First-principles data

tetragonal silicon disulfide (space group I-42d) by PET-OMAD-S (machine-learned potential) (remark: without LO-TO splitting) → highest zone-center phonon frequency 538 cm⁻¹ [expt.: SiS2 (bulk chain structure of edge-sharing tetrahedra, Ibam): highest zone-centre phonon = 630 cm⁻¹ (Raman)]
Cu3PAs (space group P-6m2), 2 GPa by DFT (PBEsol) → volume 16.5 Å³ per atom
Ni6GeSi5 (space group Pmm2), -3.6% biaxial strain in the (001) plane by DFT (PBEsol) (remark: doubtful) → energy relative to the unstrained cell 30.75 meV/atom
Ga2AlP3 (space group Cmc21) by DFT (PBEsol) → longest distance from Ga to its first shell of neighbours 2.364 Å